## CoRh [P4/mmm], at 3 GPa
RPBE results
average DOS within approximately ±0.2 eV of the Fermi level: 1.272 states/eV per atom
spin polarisation near the Fermi level: -30.60 %
maximum site-projected spin moment: 1.786 Bohr magnetons

## Ba<sub>2</sub>ZrSnO<sub>6</sub> [P4/mmm], ordered P4/mmm structure with 67% unlike-atom pairs
PET-OMat-S (machine-learned potential) results
V/N: 14.9 Å³/atom

## CdZn<sub>3</sub>O<sub>4</sub> [Cm], (001) biaxial strain, ε = +2.4%
PBE0@PBE results
theoretical E<sub>g</sub>^dir: 2.602 eV
experiment: CdZn3O4 (alloy, P63mc): band gap = 2.46 eV (film, near-band-edge luminescence)

## W<sub>2</sub>TeSe<sub>3</sub>, freestanding sheet
Stillinger-Weber (force field) results
lowest zone-center optical phonon frequency (negative if imaginary): 106.6 cm⁻¹

## ZrNbN2 [Fd-3m]
DFT-r2SCAN results
V/N: 11.4 Å³/atom

## ScFeO<sub>3</sub> [Cc]
DFT-r2SCAN results
magnetic moment per atom: 0.00 μB per atom

## V<sub>3</sub>TaNb<sub>2</sub>C<sub>6</sub> [P-6]
DFT-PBEsol results
average DOS within approximately ±0.4 eV of the Fermi level: 0.526 states/eV per atom

## Ga<sub>3</sub>AlN<sub>3</sub>As [P3m1]
TPSS results
theoretical bandgap: 0.00 eV

## AgCo<sub>2</sub> [P-3m1], with the lattice vectors of RhCo<sub>2</sub>
PET-OMat-S (machine-learned potential) results
remark: without LO-TO splitting
maximum zone-center phonon frequency (no LO-TO splitting): 332 cm⁻¹

## Mg<sub>2</sub>TiMnO<sub>6</sub> [P4/mmm]
AM05 results
remark: not the ground state
maximum site-projected spin moment: 2.459 Bohr magnetons

## MgCdZnO<sub>3</sub> [P3m1]
DFT-PBEsol results
unit-cell edge length a: 3.099 Å
c: 7.704 Å
density ρ: 6.481 g cm⁻³
average nearest-neighbor distance: 2.166 Å
smallest first-neighbour distance of oxygen: 2.123 Å
maximum distance from O to its first-shell neighbors: 2.334 Å

## cubic perovskite barium zirconate
RPBE results
V/N: 15.4 Å³/atom
experiment: volume = 14.73 Å³/atom (diffraction)

## In<sub>2</sub>Ga<sub>2</sub>AlP<sub>5</sub> [R3m]
GFN1-xTB (tight binding) results
VRH shear modulus G: 32.41 GPa
VRH Young's modulus: 84.28 GPa
C<sub>11</sub>: 116.5 GPa
C<sub>12</sub>: 48.47 GPa
C<sub>13</sub>: 42.32 GPa
C<sub>33</sub>: 134.2 GPa

## β-lithium aluminum hydride
DFT-r2SCAN results
theoretical E<sub>g</sub>^dir: 4.571 eV

## TiVSi<sub>2</sub> [Pmm2], (010) biaxial strain, ε = -1.2%
MACE-MPA-0 (machine-learned potential) results
V/N: 13.5 Å³/atom

## CdZnBr<sub>4</sub>, freestanding sheet
DFT-HSE06 results
theoretical bandgap: 4.53 eV